Calculated properties

- Mg8Au2Cu4AlGa (P2/m): DFT (r2SCAN) (remark: doubtful: it includes the strain energy of another functional's geometry) formation energy -0.21 eV per atom
- Al1 Pt8 (I4/mmm): DFT (PBEsol) electronic density of states near the Fermi level (within about 0.2 eV) 0.892 states/eV per atom, isotropic shear modulus μ (Hill approximation) 86.05 GPa, VRH-averaged elastic modulus E 233.6 GPa, elastic stiffness constant C11 405.1 GPa, elastic stiffness constant C12 182.0 GPa, elastic stiffness constant C13 234.3 GPa
- Al6 Co1 Ga2 (Immm): DFT (LDA) calculated energy gap 0.00 eV
- Ag1 Cl6 Li1 Pb2 (R3), substitutional S on the Cl site (S_Cl) (site 2 of 2), 1 in every 18 substituted: hybrid DFT (HSE06) calculated width of the largest electronic gap close to EF 2.798 eV, calculated HOMO-LUMO gap 1.124 eV, total magnetic moment per cell 1 Bohr magnetons, maximum spin magnetic moment on a single atom 0.401 Bohr magnetons
- Ir1 P1 Zr1 (100) (Pnma), 16.2 Å thick film: vdW-DF-cx work function 4.63 eV
- Hf5 S7 Se3 (Cm), 2D slab, 2-layer: rVV10 calculated Eg (direct) 0.969 eV
- Cd2 Se1 Te1 (100) (P4/nmm), 8.3 Å thick film: DFT (PBEsol) E_vac − E_VBM 4.72 eV
- Ag1 Au1 H6 Rb2 (100) (I4/mmm), 8.7 Å thick film: DFT (PBEsol) electron affinity 2.39 eV
- fluorite-type PtSn2 (Fm-3m): PET-OMAD-S (machine-learned potential) volume 22.4 Å³/atom [expt.: volume 22.19 Å³/atom (diffraction)]
- Au4 Ga1 Sc2 Zn1 (10-10) (R-3m), 4.0 Å thick film: r2SCAN+SOC electronic density of states near the Fermi level (within about 0.2 eV) 0.564 states/eV per atom
- Rb2CaThSe4 (P2/m), La substituting for Th, 1 in 4: SevenNet-0 (machine-learned potential) substitution energy E_sub 0.29 eV
- ZrTi3V2C6 (C2/m): MACE-MPA-0 (machine-learned potential) formation energy -0.69 eV per atom